HSE06+D3 run on ZnAl2Te4 (space group I-4) finished: theoretical band gap = 2.29 eV
r2SCAN run on CoPtBe₂ (space group Fm3̄m, #225) finished: volume = 10.1 Å³ per atom
a hydrogen-like model (on r2SCAN+rVV10's band mass) run on In₄As₃P (space group P4̄3m, #215), hydrogen interstitial (Hᵢ) (remark: a hydrogen-like estimate) finished: defect's deepest level, from the nearer band edge = 0.00 eV, defect's donor level, below the conduction-band bottom = 0.00 eV
r2SCANh run on Ni₃AlO₆ (space group R3, #146) finished: volume = 8.8 Å³ per atom
HSE06 run on Lu₂TiO₅ (space group Cmcm, #63) finished: theoretical band gap = 4.80 eV
r2SCAN run on Ag₂C₃Se₃ (space group P1̄, #2) finished: density = 5.25 g/cm³, energy above competing phases = 267 meV/atom, cohesive energy = 4.31 eV/atom, states at Fermi level = 0.04 per eV per atom
HSE06 run on BiHg4Se2Cl5 (space group P21/c) finished: theoretical band gap = 3.06 eV [lab value: band gap = 2.53 eV (powder, diffuse reflectance)]
HSE06 run on Ca₈TiSn₁₅O₄₀ (space group Cm, #8) finished: formation energy = -2.06 eV per atom
r2SCAN+rVV10 run on GeSiS₄ (space group P2₁/c, #14) finished: hole self-trapping energy = 0.12 eV, depth of the self-trapped hole's level = 0.77 eV
HSE06 run on Ca₂HoTaO₆ (space group P2₁/c, #14) (remark: 4f levels left out) finished: theoretical least direct gap = 5.75 eV, theoretical band gap with spin-orbit coupling = 5.64 eV
r2SCAN run on Sc₈In₇IrF₄₈ (space group R3̄, #148) finished: formation energy = -3.45 eV per atom
r2SCAN run on TiTaN(011̄1) surface (space group P3m1, #156) (remark: on the TiN side of (01−11), next to Ta and Ti) finished: barrier to splitting adsorbed CO2 in r2SCAN = 0.11 eV, energy of CO2's fragments side by side in r2SCAN = -5.07 eV
HSE06 run on Zn₃Ni₃₆MnO₄₀ (space group P1̄, #2) (remark: the magnetic order is undecided) finished: largest atomic moment = 4.19 μB, magnetisation = 0.05 T, lead of parallel spins over the best other order = -95 meV per magnetic atom
LDA against the same mixture relaxed again run on Ni2Si3 (space group P63/mmc), compare: mixture finished: energy in LDA above the mixture of its competing phases = 14 meV per atom
the study of doping limits (r2SCAN+rVV10, against HSE06's band edges) run on LiSnN (space group P6₃mc, #186) finished: n-type doping limit below the conduction-band bottom = 0.39 eV
r2SCAN run on Mg2Rh5ZnB2 (space group P4/mbm) finished: density = 8.53 g/cm³, energy above competing phases = -74 meV/atom, cohesive energy = 5.08 eV/atom, states at Fermi level = 0.30 per eV per atom
r2SCAN+rVV10 run on PaZr₂(101̄1) surface (space group P6/mmm, #191) finished: surface energy = 1.54 J/m²
constrained RPA (on r2SCAN's bands without spin) run on YMoO₃ (space group Pnma, #62), bands: r2scan finished: repulsion U in the frontier d bands by constrained RPA = 2.8 eV, Hund's coupling J in the frontier d bands by constrained RPA = 0.30 eV, ratio U/W of the frontier d bands by constrained RPA = 1.26, ratio of the cost of moving an electron between two ions to its orbitals' spread by hopping = 1.84
PBEsol run on V₅GeSi₂(111) surface (space group I4/mcm, #140) finished: surface energy = 2.73 J/m²
band alignment in G0W0 (on r2SCAN's bands) run on Bi₄TeS₅(001) surface (space group C2/m, #12) finished: ionisation energy by G0W0 = 6.39 eV, electron affinity by G0W0 at the most stable face = 5.33 eV
G₀W₀@r2SCAN run on Ca₃VN₃ (space group Cmcm, #63) finished: theoretical least direct gap by G0W0 with spin-orbit coupling = 1.67 eV, theoretical excess of the least direct gap over the band gap by G0W0 with spin-orbit coupling = 0.00 eV
r2SCAN run on K₂ThTe₃(131) surface (space group C2/m, #12) finished: surface energy = 0.29 J/m²
r2SCAN+rVV10 run on MgHgSeS (space group R3m), interstitial Na (remark: may include the filling of a band) finished: binding energy of one added Na atom = 0.00 eV, voltage for one added Na atom = 0.00 V
r2SCAN run on HfIr₇N₁₆(111̄) surface (space group P1, #1) finished: surface energy = 1.47 J/m²
G0W0 with spin-orbit coupling run on LaIn3S6 (space group P21/m) finished: theoretical band gap = 2.02 eV
r2SCAN run on CaMg₄Zn₂ (space group Cmmm, #65) finished: formation energy = -0.13 eV per atom
r2SCAN+U run on CuAl₂O₄ (space group I4₁/amd, #141) finished: bulk modulus = 206 GPa
r2SCAN run on ScAg2In (space group Fm-3m) finished: density = 8.15 g/cm³, energy above competing phases = -34 meV/atom, cohesive energy = 3.38 eV/atom, states at Fermi level = 0.38 per eV per atom
r2SCAN run on Zr3Ge2 (space group P4/mbm), (211) surface finished: work function = 3.73 eV
r2SCAN run on Sr3Al2As4 (space group C2/c), (001) surface finished: surface energy = 0.66 J/m²
r2SCAN run on HoCo₂Ge₂(001) surface (space group I4/mmm, #139) finished: adsorption energy of whole H2 in r2SCAN = -0.16 eV
r2SCAN+rVV10 run on ZnAu₂SnTeS₃ (space group Cm, #8) finished: net magnetic moment = 0.00 μB per atom